| compound | symmetry | case | experiment | functional | result |
|---|---|---|---|---|---|
| kesterite-type copper zinc tin selenide | - | Na_Sn, 1 in 4 | undoped Cu2ZnSnSe4 (I-4): band gap = 1.0 eV | HSE06 | computed largest E_g near the Fermi energy 0.502 eV; computed E_gap (HOMO-LUMO) 0.000 eV |
| CaSb | P63/mmc | - | - | HSEsol+SOC | average volume per atom 31.6 Å3/atom |
| TiNbWN3 | P3m1, #156 | neutral V_N (next to 3 Nb and 3 Ti), 24-atom cell | - | HSE06 | electronic density of states near the Fermi level (within about 0.4 eV) 0.209 states/eV per atom |
| MgTl2CoF6 | Fm-3m, #225 | Pb_Tl, 1 in 6 | - | PBEsol | electronic density of states near the Fermi level (within about 0.4 eV) 0.351 states/eV per atom; spin polarization near E_F -99.99 %; total spin magnetic moment of the cell 8 μ_B; largest atomic spin magnetic moment 2.398 μ_B |
| Ca4Pd3AuAl4Ge4 | R3m | - | - | r2SCAN-L | electronic density of states near the Fermi level (within about 0.4 eV) 0.409 states/eV per atom |
| SrZrSe3 | Pnma | - | - | r2SCAN | E_form -1.89 eV atom⁻¹ |
| RbKSe5 | Cm, #8 | - | - | PBEsol | frequency of the lowest Γ-point optical mode (negative values denote imaginary frequencies) 49.55 cm-1 |
| SrCa3Sn4O12 | Pm, #6 | neutral V_O (site 8 of 8), 40-atom cell, from the pure elements | - | MACE-MPA-0 (machine-learned potential) | energy of formation 4.41 eV |